Formula & Space group & System & Theory & Remark & Result & experimental value \\
\hline
Cd3 O6 S1 & P2_1/m, monoclinic & - & MACE-MPA-0 (machine-learned potential) & doubtful: it includes the strain energy of another functional's geometry & heat of formation -1.32 eV/atom & - \\
TiNbGe2Si2 & C2 & +0.8% biaxial strain in the (100) plane & PBE & - & distance from Ge to its farthest first-shell neighbor 3.396 Å; out-of-plane strain normal to (100) -0.340 % & - \\
Nb1 S1 Se3 W1 & P3m1, trigonal & - & LAK & - & DOS within ~0.2 eV of EF 0.425 states/eV per atom & - \\
wurtzite InAs & P63mc & - & PBEsol & - & cell volume per atom 28.2 Å3/atom & InAs (F-43m): volume 27.79 Å³/atom (diffraction) \\